Computed values

Re3MoSe2Te6 (space group P3m1) by SCAN -> magnetic moment per atom 0.18 μB per atom
CoNiCu (space group #44) by GAM -> magnetic moment per atom 0.82 μB per atom
Fe2CuAl3 (space group #123) by LDA -> magnetic moment per atom 0.00 μB per atom
Sr2RuAlO6 (space group #225) by r²SCAN+SOC (remark: not the ground state) -> magnetic moment per atom 0.30 μB per atom
ScTiMn4 (space group #216) by MS1 (remark: doubtful) -> magnetic moment per atom 0.57 μB per atom
La2CoNiO6 (space group #148), shear strain of +1.2% between the [11-20] and [1-100] directions by HSE -> magnetic moment per atom 0.30 μB per atom
CaInFeF6 (space group #149) by HSE -> magnetic moment per atom 0.56 μB per atom
Co3Al (space group I4/mmm) by HSEsol -> magnetic moment per atom 1.30 μB per atom
cesium sodium iron chloride double perovskite, shear strain of +2.25% between the [001] and [110] directions by B1WC -> magnetic moment per atom 0.50 μB per atom
CrFe4Pt (space group #216) by HSE -> magnetic moment per atom 2.72 μB per atom
D019 WCo3, +3% (10-10) biaxial strain by GGA-PBEsol -> magnetic moment per atom 0.21 μB per atom
TiIrCoAl (space group #216) by MN12-SX -> magnetic moment per atom 0.25 μB per atom
Ba2Er2O5 (space group #12), (010) in-plane biaxial strain of +2.25%, no out-of-plane cell relaxation by r²SCAN -> magnetic moment per atom 0.67 μB per atom
Fe3Zn (space group #123) by LDA -> magnetic moment per atom 1.76 μB per atom
NiSnF6 (space group #148), -3% strain applied along the [0001] axis by HSE -> magnetic moment per atom 0.25 μB per atom
HfVI6 (space group #12), +1.5% (0001) biaxial strain by HSEsol -> magnetic moment per atom 0.00 μB per atom
Sr2MnI6 (space group #162) by rVV10 -> magnetic moment per atom 0.56 μB per atom
TiN (titanium mononitride) (space group #187) by r²SCAN (remark: doubtful) -> magnetic moment per atom 0.37 μB per atom
NbCrC2 (space group #123) by LDA (VWN) -> magnetic moment per atom 0.41 μB per atom
Sc2V2O7 (space group C2/m) by HSE -> magnetic moment per atom 0.18 μB per atom
RuAgO4 (space group #82) by r²SCAN (remark: doubtful: it relaxed to a cell whose proportions differ from the given one's by over 8%) -> magnetic moment per atom 0.16 μB per atom
Fe9Zn2Cd (space group #65) by HSE -> magnetic moment per atom 2.16 μB per atom
Co2Si (space group Fm-3m), +2% biaxial strain in the (001) plane by r²SCAN+rVV10 -> magnetic moment per atom 0.36 μB per atom
D03 Fe3Ge by WC -> magnetic moment per atom 1.52 μB per atom; vs experimental value: saturation moment per atom = 1.323 μB (saturation magnetisation)
WRe3S6Te2 (space group #156) by optB86b-vdW -> magnetic moment per atom 0.05 μB per atom
FrOsF6 (space group #166), (10-10) in-plane biaxial strain of +2%, no out-of-plane cell relaxation by HSE -> magnetic moment per atom 0.38 μB per atom
NaTlFe2S4 (space group #5) by mTASK -> magnetic moment per atom 0.00 μB per atom
VFe3 (space group Pm-3m), +1% uniaxial strain along [111], other dimensions held by r²SCAN-L (remark: doubtful) -> magnetic moment per atom 1.19 μB per atom
GdHAt2 (space group #194), at the lattice parameters of LuHAt2 by HSE06+D3(BJ) -> magnetic moment per atom 1.75 μB per atom
Sc3Co2Ga (space group #123), -3.6% axial strain along [001] at fixed cross-section by LDA -> magnetic moment per atom 0.07 μB per atom
WFe4 (space group #69) by r²SCAN -> magnetic moment per atom 1.81 μB per atom
CrCuTe4 (space group P2/m), +1.5% biaxial strain in the (100) plane by HSEsol -> magnetic moment per atom 0.51 μB per atom